DFT results

crystal	space group	case	theory	theoretical minimum direct band gap [eV]	experiment
orthorhombic Mg2TiO4 (magnesium orthotitanate)	Imma	pressurized to 12 GPa	HSE12	5.756	-
orthorhombic inverse perovskite Ca3SiO	Pnma	-	PBE0	1.228	band gap 0.87 eV (powder, diffuse reflectance)
orthorhombic C6H18AlCl3N2	Pnma	-	B1WC	7.377	-
C24H12F6	P-1	-	rVV10	1.713	-